Computed values

[HSE] barium indium arsenide Ba₃In₂As₄ (C2/m), (010) face, 8.8 Å film: electron affinity = 3.05 eV
[GGA-PBEsol] FeSi₂ (iron disilicide) (Cmce), point defect S_Si (site 2 of 2), 1 in 16: lattice constant a = 9.856 Å, lattice constant b = 7.707 Å, lattice constant c = 7.758 Å, mean distance from the doped site to its 9 nearest neighbours = 2.467 Å, change in volume per atom = 0.877 %
[HSE] intermetallic RhNi₄Cu₄(001) (I4/mmm), 5.3 Å film: net moment = 0.48 μB per atom
[r²SCAN+rVV10] beryllium cadmium zinc sulfide Be₂Cd₂Zn₃S₇ (Cm), point defect Cu_Cd (site 2 of 2), 1 in 6: substitution energy = 1.45 eV
[HSE] CaLaPd4Ga2, (11-20) film, about 9 Å thick, with Sr for the outermost Ca (remark: doubtful: this k-mesh is coarse for a metal): work function = 3.25 eV
[GGA-PBEsol] intermetallic Sc₂FeCo₃ (P6₃/mmc): lowest optical phonon at the zone centre (negative if imaginary) = 110.2 cm⁻¹
[PBEsol+D3] ordered LaAlSi₀.₅Ge₀.₅O₅ (C2) (remark: doubtful: the cell and its end members may not have kept one structure): energy of mixing from LaAlGeO5 and LaAlSiO5 in the C2/c structure = 3.154 meV/atom
[HISS] NbPd2Al3 (P4/mmm): density of states within about 0.4 eV of the Fermi level = 0.248 states/eV per atom
[GGA-PBEsol] Sc₆SiSe₃S₂ (C2/m): bulk modulus = 93 GPa
[vdW-DF] NiC2N2S2 (C2/m): largest spin moment on one atom = 1.337 μB [experiment: ordered moment = 1.75 μB (for Ni, at 1.5 K, by neutron diffraction, on a powder)]
[r²SCAN] TiNbNi2Zn2 (P-3m1): energy of formation = -0.29 eV per atom
[r²SCAN] LiSr4Fe3O12 (Im-3m), neutral O vacancy (next to 1 Fe), 40-atom cell: largest shift of a host atom = 0.188 Å